{"compound": "Ge1 Pt3", "space_group": "Fm-3m", "system": "at 15 GPa", "method": "r2SCAN", "mean density of states in a window of roughly ±0.2 eV centred on EF [states/eV per atom]": 0.508, "mean magnitude of the group velocity on the Fermi surface [10⁵ m/s]": 7.143, "elastic constant C11 [GPa]": 275.4, "elastic constant C12 [GPa]": 305.0, "elastic constant C44 [GPa]": 3.83}
{"compound": "S4 Se2 Ti2 V1", "space_group": "P3m1", "system": "biaxial ε∥ = -2%, (0001) plane", "method": "PBE+D3(BJ)", "mean density of states in a window of roughly ±0.2 eV centred on EF [states/eV per atom]": 0.383, "spin polarisation of the electronic states near the Fermi level [%]": 5.41, "maximum site-projected spin moment [Bohr magnetons]": 0.709, "E_strained − E_unstrained [meV/atom]": 5.638, "mean in-plane stress (negative in compression) [GPa]": -2.486}
{"compound": "ordered Ag2Sb0.5As0.5", "space_group": "P4mm", "system": "+1.5% uniaxial deformation along [100]", "method": "r2SCAN", "mean density of states in a window of roughly ±0.2 eV centred on EF [states/eV per atom]": 0.410}
{"compound": "C1 N1 Zr3", "space_group": "R-3", "system": "biaxial ε∥ = -1%, (0001) plane", "method": "PBEsol", "mean density of states in a window of roughly ±0.2 eV centred on EF [states/eV per atom]": 0.709, "E_strained − E_unstrained [meV/atom]": 3.655, "mean in-plane stress (negative in compression) [GPa]": -4.016}
{"compound": "B1 N2 Sc1", "space_group": "P-6m2", "system": "lattice parameters set to AlBN2 values", "method": "rev-vdW-DF2", "mean density of states in a window of roughly ±0.2 eV centred on EF [states/eV per atom]": 0.437, "mean magnitude of the group velocity on the Fermi surface [10⁵ m/s]": 2.496}
{"compound": "In2 Li1 Ru1", "space_group": "Fm-3m", "system": "+4.5% biaxial strain parallel to (110), zero out-of-plane strain", "method": "PBEsol", "mean density of states in a window of roughly ±0.2 eV centred on EF [states/eV per atom]": 0.540, "mean magnitude of the group velocity on the Fermi surface [10⁵ m/s]": 5.985, "E_strained − E_unstrained [meV/atom]": 46.89, "mean in-plane stress (negative in compression) [GPa]": 8.929}
{"compound": "FeSe (iron(II) selenide)", "space_group": "Fm-3m", "method": "r2SCAN+rVV10", "remark": "not the ground state", "mean density of states in a window of roughly ±0.2 eV centred on EF [states/eV per atom]": 1.488, "mean magnitude of the group velocity on the Fermi surface [10⁵ m/s]": 2.430, "spin polarisation of the electronic states near the Fermi level [%]": -72.75, "maximum site-projected spin moment [Bohr magnetons]": 3.386}
{"compound": "L10 NiFe", "space_group": "P4/mmm", "system": "+1% biaxial strain in the (001) plane", "method": "PBEsol", "mean density of states in a window of roughly ±0.2 eV centred on EF [states/eV per atom]": 0.630, "mean magnitude of the group velocity on the Fermi surface [10⁵ m/s]": 4.462, "spin polarisation of the electronic states near the Fermi level [%]": -41.84, "maximum site-projected spin moment [Bohr magnetons]": 2.590, "E_strained − E_unstrained [meV/atom]": 1.394, "mean in-plane stress (negative in compression) [GPa]": 2.785, "measured": "unstrained NiFe (alloy, Fm-3m): ordered moment = 2.6 μB (for Fe, neutron diffuse scattering)"}
{"compound": "As4 Mn4 Na1 Sc1", "space_group": "C2/m", "system": "biaxial ε∥ = +1%, (010) plane", "method": "PBE", "mean density of states in a window of roughly ±0.2 eV centred on EF [states/eV per atom]": 0.591, "spin polarisation of the electronic states near the Fermi level [%]": -11.91, "maximum site-projected spin moment [Bohr magnetons]": 2.011}
{"compound": "Mg2 Sc1 Ta1", "space_group": "Pmm2", "system": "biaxial ε∥ = +0.8%, (001) plane", "method": "PBE", "mean density of states in a window of roughly ±0.2 eV centred on EF [states/eV per atom]": 0.937}
{"compound": "As1 B1 In1 Sb1", "space_group": "Pmm2", "system": "at 3 GPa", "method": "r2SCAN", "mean density of states in a window of roughly ±0.2 eV centred on EF [states/eV per atom]": 0.322, "mean magnitude of the group velocity on the Fermi surface [10⁵ m/s]": 7.740}
{"compound": "Cr2 P4 Ta1 W1", "space_group": "Amm2", "system": "at 6 GPa", "method": "rev-vdW-DF2", "mean density of states in a window of roughly ±0.2 eV centred on EF [states/eV per atom]": 0.435}
{"compound": "Cd1 Ge1 Lu1", "space_group": "P63/mmc", "system": "lattice parameters set to LuAuGe values", "method": "PBEsol", "mean density of states in a window of roughly ±0.2 eV centred on EF [states/eV per atom]": 0.432}
{"compound": "Au1 La2 Zn1", "space_group": "P4/mmm", "system": "+2.4% biaxial strain parallel to (001), zero out-of-plane strain", "method": "r2SCAN", "mean density of states in a window of roughly ±0.2 eV centred on EF [states/eV per atom]": 0.837}
{"compound": "S1 Se2 Sn2 Te1", "space_group": "P3m1", "system": "lattice parameters set to Mo2SSe2Te values", "method": "PBE+D3(BJ)", "mean density of states in a window of roughly ±0.2 eV centred on EF [states/eV per atom]": 0.500}
{"compound": "ordered Hf0.25Ti0.75", "space_group": "P4/mmm", "system": "sheared by +4.5% between the [110] and [001] axes", "method": "PBEsol", "mean density of states in a window of roughly ±0.2 eV centred on EF [states/eV per atom]": 1.782}